Calculated properties

* Ca3SiO5 (tricalcium silicate) (P-43m): MACE-MPA-0 (machine-learned potential) (remark: without LO-TO splitting) highest optical phonon frequency at Γ 894 cm-1
* Cu2GeS3 (copper germanium sulfide) (Imm2), -0.75% uniaxial strain along [010]: TM density of states N(E) averaged over approximately EF ± 0.2 eV 0.078 states/eV per atom
* SrCaAg2P2 (P-3m1): r2SCAN meta-GGA hole eff. mass (directional harmonic avg.) 0.106 m₀
* CuHg2AlTeS3 (P1): MACE-MPA-0 (machine-learned potential) lowest q = 0 optical phonon frequency ν_opt (minus sign if imaginary) 27.28 cm-1
* GaCu2PSe4 (I-42m): DFT-LDA (remark: without LO-TO splitting) highest optical phonon frequency at Γ 245 cm-1
* V2CO (R3m): HSEsol calculated band gap Eg 0.00 eV
* AlGaZn (F-43m): r2SCAN+rVV10 enthalpy of formation 0.05 eV per atom
* RhIr2Fe (I-4m2): DFT-LDA (remark: doubtful) average volume per atom 12.9 Å^3/atom
* Mo2IrSi3 (P4/mmm): MACE-MPA-0 (machine-learned potential) G_VRH 37.41 GPa, aggregate Young's modulus Y (VRH) 106.2 GPa, elastic constant C11 224.3 GPa, elastic constant C12 200.4 GPa, elastic constant C13 189.7 GPa, elastic constant C33 430.1 GPa
* TaRhCoMn (I-4m2): MACE-MPA-0 (machine-learned potential) elastic-constant Debye temperature TD 337.2 K
* 1:2 ordered perovskite barium calcium tantalate: r2SCAN+D3(BJ) enthalpy of formation -3.39 eV per atom
* CsRb2MgI5 (Immm): GGA-PBEsol lowest q = 0 optical phonon frequency ν_opt (minus sign if imaginary) 22.04 cm-1, mean electronic dielectric constant ε∞ 3.292, directionally averaged long-wavelength refractive index 1.814
* InTiAg2O4 (C2/m): GGA-PBEsol (remark: not the ground state) net magnetic moment μ 0.00 Bohr magnetons per atom
* ε-SnAg3, -1.5% uniaxial strain along [010]: HISS strain energy Es 1.177 meV atom⁻¹, stress along the uniaxial loading direction (positive for tension) -1.420 GPa
* ferroelectric LiTaO3 (R3c): r2SCAN meta-GGA unit cell dimension a 5.137 Å, cell length c 13.80 Å, mass density 7.452 g/cm^3, mean nearest-neighbour distance 1.936 Å, minimum first-shell distance around Li 2.037 Å, first-shell Li bond distance (max.) 2.276 Å [measured: a = 5.154, c = 13.781 Å (298 K, melt Ta/Li ratio 0.95), density 7.45 g/cm³ (trigonal, single crystal, 298 K)]
* rhombohedral barium bismuthate (R-3), +1.5% biaxial strain in the (11-20) plane: r2SCAN meta-GGA (remark: doubtful: the cells may differ in a second way, such as a distortion that only some of them made, so their differences needn't come from the stated change; without LO-TO splitting) highest optical phonon frequency at Γ 510 cm-1 [measured: unstrained BaBiO3 (monoclinic distorted perovskite, C2/m): highest zone-centre phonon 570 cm⁻¹ (Raman scattering)]